DFT results

cubic Bi3Ga4N (Pm-3m, No. 221) | r2SCAN meta-GGA | V/N: 23.0 Å³ per atom
anti-CdCl2-type cesium monoxide (R-3m, No. 166), (0001) biaxial strain, ε = +3% | PET-OMat-S (machine-learned potential) | V/N: 38.3 Å³ per atom [experiment: unstrained Cs2O (R-3m): volume 33.10 Å³/atom (diffraction)]
tetragonal AgRh6Cr (P4/mmm, No. 123) | DFT (PBEsol) | V/N: 13.6 Å³ per atom
cubic AgRbCs2F6 (Fm-3m, No. 225) | optB88-vdW | V/N: 20.7 Å³ per atom
monoclinic ZrCrN2 (C2/m, No. 12), FM configuration | BLYP | V/N: 11.1 Å³ per atom
TiN (F-43m) | SCAN+rVV10 | V/N: 12.0 Å³ per atom [experiment: TiN (Fm-3m): volume 9.51 Å³/atom (diffraction)]
tetragonal MnCuRbTe2 (I-4m2, No. 119), uniaxially strained by +1.2% along [001] | r2SCAN meta-GGA | V/N: 29.5 Å³ per atom
tetragonal C3H9In (P4_2/n, No. 86), at 3 GPa | PET-OMat-S+D3(BJ) (machine-learned potential) | V/N: 8.2 Å³ per atom [experiment: C3H9In (P42/n) at ambient pressure: volume 10.27 Å³/atom (100 K, diffraction)]